First-principles data

compound; space group; system; lab value; functional; remark; result
hexagonal KCaSb; P63/mmc; -; -; PET-OMAD-S (machine-learned potential); -; "shear modulus (Hill average) 20.73 GPa; Young's modulus (Hill average) 50.26 GPa; elastic constant C11 60.83 GPa; elastic constant C12 19.45 GPa; elastic constant C13 16.46 GPa; elastic constant C33 41.06 GPa"
cubic Mg6In2N; Fm-3m; -; -; HSEsol+SOC; -; calculated band gap 0.00 eV
monoclinic Sc2NbVO7; Cm; -; -; DFT (PBEsol); -; formation energy -3.00 eV per atom
Sr2Mg2SiGe; P4mm; -; -; PET-MAD-S 1.6 (machine-learned potential); -; "shear modulus (Hill average) 34.15 GPa; Young's modulus (Hill average) 81.37 GPa; elastic constant C11 97.71 GPa; elastic constant C12 13.04 GPa; elastic constant C13 27.03 GPa; elastic constant C33 67.54 GPa"
fergusonite LuTaO4; C2/c; uniaxial strain ∥ [001]: -1%; -; PET-MAD-S 1.6 (machine-learned potential); -; "energy relative to the unstrained cell 1.083 meV/atom; uniaxial stress, positive in tension -2.886 GPa"
tetragonal Cs2TeF4Br2; I4/mmm; -; -; DFT (PBEsol); -; "elastic constant C44 2.07 GPa; highest zone-centre vibration of the computed cell 469.2 cm⁻¹; Poisson's ratio (Hill average) 0.382; longitudinal speed of sound in a polycrystal 2.109 km/s; transverse speed of sound in a polycrystal 0.922 km/s; elastic Debye temperature 98.60 K"
Sc2In2YN5; C2/m; -; -; r2SCAN meta-GGA; -; volume 12.5 Å³ per atom
rhombohedral SrMgAl2; R3m; -; -; SevenNet-l3i5 (machine-learned potential); -; bulk modulus 42 GPa
tetragonal Ti3Pt2Si; P4/mmm; using the Ti3Pt2Ga cell parameters; -; TM; -; calculated band gap 0.00 eV
tetragonal Mg3Cu2In; P4/mmm; biaxial ε_∥ = +0.75%, (001) plane; -; DFT (PBEsol); -; lowest optical phonon at the zone centre (negative if imaginary) 58.73 cm⁻¹
trigonal ordered Zr0.5Ti0.5SSe; P3m1; -; -; r2SCAN-L; doubtful: it includes the strain energy of another functional's geometry; formation energy -1.47 eV per atom
tetragonal Cu4In; I4/m; -; -; r2SCAN meta-GGA; -; "density of states within about 0.4 eV of the Fermi level 0.287 states/eV per atom; highest zone-centre vibration of the computed cell 202.3 cm⁻¹"
rhombohedral KNbO3; R3m; -; KNbO3 (P4mm): volume 12.98 Å³/atom (diffraction); MACE-MPA-0 (machine-learned potential); -; volume 13.7 Å³ per atom
cubic NbPt3; Pm-3m; -; -; HSE06 hybrid DFT; -; bulk modulus 276 GPa
wurtzite CdSe; -; uniaxial strain ∥ [1-100]: +1%; -; DFT (PBEsol); -; "energy relative to the unstrained cell 0.343 meV/atom; uniaxial stress, positive in tension 0.436 GPa"
rhombohedral Hf2VMo2; R-3m; -; -; HISS; without LO-TO splitting; highest zone-center phonon 254 cm⁻¹
trigonal Sc2InN3; P-3m1; biaxial ε_∥ = -2.4%, (0001) plane; -; TM; -; volume 11.4 Å³ per atom
orthorhombic VO2; Pnnm; using the MnO2 cell parameters; -; HSE06 hybrid DFT; -; magnetic moment 0.33 μB per atom
monoclinic ordered Cd0.5Zn0.5Sn0.5Ge0.5O2; Pm; -; -; MS-PBEl; -; volume 15.1 Å³ per atom
trigonal NaScSe2; P-3m1; -; -; PBEsol on HSE06 bands + SOC; -; "electron mobility at 300 K (mean over directions) 14.45 cm²/(V s); electron mobility at 300 K (in the basal plane) 19.82 cm²/(V s); electron mobility at 300 K (along c) 3.705 cm²/(V s); hole mobility at 300 K (mean over directions) 53.63 cm²/(V s); hole mobility at 300 K (in the basal plane) 75.98 cm²/(V s); hole mobility at 300 K (along c) 8.935 cm²/(V s)"
cubic YSn3Sb4; Pm-3m; -; -; PET-OMAD-S (machine-learned potential); -; formation energy -0.25 eV per atom
tetragonal Ge2Sn; I-4m2; -; -; PET-OMAD-S (machine-learned potential); -; "mean lattice thermal conductivity at 300 K 14.16 W/(m K); lattice thermal conductivity across the c axis at 300 K 15.59 W/(m K); lattice thermal conductivity along the c axis at 300 K 11.30 W/(m K); mean lattice thermal conductivity at 300 K with a single isotope of each element 15.02 W/(m K)"
orthorhombic BaPb2S3; Immm; -; -; optPBE-vdW; doubtful: it includes the strain energy of another functional's geometry; formation energy -1.24 eV per atom
tetragonal VIr; -; -; -; DFT (PBEsol); -; formation energy -0.51 eV per atom